We ran PBEsol on diniobium nitride (space group R-3m) (at 8 GPa) and found that its calculated E_g is 0.00 eV. When Nb2N (hexagonal, P63/mmc) at ambient pressure is measured, the band gap is 0 eV (a metal, no gap).
We ran BLYP on MgIn2Se4 (space group P-42m) and found that its lowest ω_opt(Γ) (< 0 if imaginary) is 57.06 1/cm.
When Al2TaTi (space group Pmmm) is calculated with PET-OMAD-S (machine-learned potential), the cell volume per atom is 16.0 Å^3/atom.
We ran PET-OMat-S (machine-learned potential) on Al3Hf2MnTi (space group P6mm) and found that its G_VRH is 61.60 GPa, its modulus of elasticity (Hill average) is 156.0 GPa, its highest zone-center phonon frequency of the computed cell is 473.9 1/cm, its formation energy referenced to the P6/mmm phases of Hf2Ti2Al3 and Hf2Mn2Al3 is -12.74 meV per atom, its VRH Poisson's ratio is 0.267 and its longitudinal wave speed c_L in a polycrystal is 5.044 km/s.
We ran PBEsol on Al8HfTi3 (space group P3m1) and found that its elastic modulus C33 is 229.8 GPa, its elastic modulus C44 is 77.84 GPa, its VRH Poisson's ratio is 0.204, its longitudinal wave speed c_L in a polycrystal is 7.137 km/s, its aggregate shear-wave velocity V_S is 4.354 km/s and its Debye temperature from elastic constants is 568.0 K.
We ran vdW-DF2 on Li3NbO4 (space group I4/mmm) (+0.75% biaxial strain in the (110) plane) and found that its calculated E_g is 1.08 eV.
We ran BLYP+D3 on CsKBr2 (space group R-3m) (at 1 GPa) (remark: without LO-TO splitting) and found that its highest Γ-point phonon frequency is 129 1/cm.
When CH3Cl (space group Cmc2_1) is calculated with r2SCAN+D3(BJ) (remark: without LO-TO splitting), the highest Γ-point phonon frequency is 3187 1/cm.
We ran HSE06 on CdTiO3 (space group Cmc21) (on the lattice of ZnTiO3) and found that its calculated minimum direct band gap is 3.888 eV. Experiment gives unstrained CdTiO3 (Pnma) a band gap of 2.8 eV (powder, diffuse reflectance).
We ran HSE06 on V8Au (space group I4/mmm) (+2% biaxial strain in the (001) plane) and found that its calculated E_g is 0.00 eV.
When scandium monotelluride (space group P-6m2) is calculated with HSE06, the calculated E_g is 0.00 eV.
When Hg5S7Zn2 (space group I-4m2) is calculated with HSE06, the calculated minimum direct band gap is 0.966 eV.
When Mo2Ge3 (space group I4/mmm) is calculated with PBEsol, the electronic DOS in a window of about ±0.2 eV centered on the Fermi energy is 0.605 states/eV per atom, the G_VRH is 74.53 GPa, the modulus of elasticity (Hill average) is 197.2 GPa, the elastic modulus C11 is 319.0 GPa, the elastic modulus C12 is 125.1 GPa and the elastic modulus C13 is 112.1 GPa.
When zinc-blende strontium oxide (space group F-43m) is calculated with vdW-DF2 (remark: without LO-TO splitting), the highest Γ-point phonon frequency is 315 1/cm. When SrO (Fm-3m) is measured, the highest zone-centre phonon is 224 cm⁻¹.
We ran SCAN on tantalum nitride (space group Pm-3m) and found that its electronic DOS in a window of about ±0.2 eV centered on the Fermi energy is 0.688 states/eV per atom.
When Br4HgLi2 (space group I-42m) is calculated with PBEsol, the lowest ω_opt(Γ) (< 0 if imaginary) is 43.36 1/cm, the one-third of the trace of the high-frequency dielectric tensor is 3.608, the n_∞ (orientational average) is 1.900 and the extraordinary minus ordinary refractive index is 0.015.